r2SCAN+rVV10 gives cubic Tl₃PaS₄ in I4̄3m a cell volume per atom of 28.2 Å^3/atom.

r2SCAN+rVV10 gives Pb6I7Br7 in C2/m a cell volume per atom of 35.7 Å^3/atom.

r2SCAN predicts that triclinic WMo₇N₁₂ in P1 has a cell volume per atom of 10.0 Å^3/atom.

r2SCAN gives orthorhombic Cs₂Na₃InO₄ in Ibam a cell volume per atom of 19.7 Å^3/atom.

r2SCAN gives trigonal SrGeTeO₆ in P312 a cell volume per atom of 13.5 Å^3/atom. In experiments on it, the volume is 13.34 Å³/atom (diffraction).

r2SCAN gives Ca3Pt in Pnma a cell volume per atom of 30.4 Å^3/atom.

PBE predicts that orthorhombic Ba₂Si in Pnma has a cell volume per atom of 38.5 Å^3/atom.

r2SCAN predicts that ScSF in I4/m has a cell volume per atom of 17.8 Å^3/atom.

PBEsol gives tetragonal BaTiN₂ in P4/nmm a cell volume per atom of 15.5 Å^3/atom.

r2SCAN+rVV10 gives monoclinic Ce₂N₂Po in C2/m a cell volume per atom of 21.1 Å^3/atom.

r2SCAN+rVV10 predicts that trigonal CuScS₂ in P3m1 (non-spin-polarized) has a cell volume per atom of 17.9 Å^3/atom. As measured, CuScS2 (P3m1) has a volume of 18.40 Å³/atom (diffraction).

r2SCAN+rVV10 predicts that cubic Li₂RhPb in F4̄3m has a cell volume per atom of 15.9 Å^3/atom.

r2SCAN+rVV10 gives tetragonal ZrNF in P4/nmm a cell volume per atom of 13.1 Å^3/atom.

PBEsol gives orthorhombic Zr₃Cu₄Si₄ in Immm a cell volume per atom of 14.6 Å^3/atom.

r2SCAN predicts that orthorhombic ErNiC₂ in Amm2 has a cell volume per atom of 11.7 Å^3/atom.

r2SCAN predicts that orthorhombic PrSmThAl₄ in Pmmn has a cell volume per atom of 25.9 Å^3/atom.

r2SCAN+rVV10 predicts that rhombohedral Ba₃Al₂Si₂H₂ in R3̄m has a cell volume per atom of 25.0 Å^3/atom.

r2SCAN gives orthorhombic CsTcO₄ in Pnma a cell volume per atom of 20.3 Å^3/atom.

r2SCAN+rVV10 predicts that monoclinic Na₂DyCl₅ in P2₁/c has a cell volume per atom of 26.7 Å^3/atom.

r2SCAN gives trigonal Na₂SnTeO₆ in P3̄1c a cell volume per atom of 13.2 Å^3/atom. Measurements on Na2SnTeO6 (P21/c) find a volume of 11.35 Å³/atom (diffraction).

r2SCAN gives rhombohedral BaTa₂O₃(AsO₄)₂ in R3̄c a cell volume per atom of 14.6 Å^3/atom.

r2SCAN+rVV10 gives orthorhombic YSiCl in Cmcm a cell volume per atom of 24.9 Å^3/atom.

r2SCAN+rVV10 predicts that orthorhombic La₂Rh₃ in Cmce has a cell volume per atom of 20.9 Å^3/atom.

r2SCAN+rVV10 predicts that LuAlO3 in R3c has a cell volume per atom of 9.9 Å^3/atom.

BEEF-vdW predicts that YAlO3 in R-3c has a cell volume per atom of 10.4 Å^3/atom. In the lab, YAlO3 (P63/mmc) shows a volume of 12.34 Å³/atom (diffraction).

PBE predicts that CaAuAl in Pnma has a cell volume per atom of 21.7 Å^3/atom.

r2SCAN gives tetragonal CsKTl₂Cl₄ in I4mm a cell volume per atom of 31.0 Å^3/atom.

r2SCAN predicts that triclinic Na₆AuSc₅O₁₂ in P1̄ has a cell volume per atom of 11.9 Å^3/atom.

r2SCAN predicts that cubic double perovskite Ba₂BiTaO₆ has a cell volume per atom of 15.9 Å^3/atom.

r2SCAN+rVV10 predicts that KHF2 in Pa-3 has a cell volume per atom of 15.2 Å^3/atom. In the lab, KHF2 (I4/mcm) shows a volume of 13.68 Å³/atom (diffraction).

r2SCAN predicts that AcScO3 in R-3c has a cell volume per atom of 13.9 Å^3/atom.

r2SCAN+rVV10 predicts that HfCl2F2 in I4/mmm has a cell volume per atom of 23.8 Å^3/atom.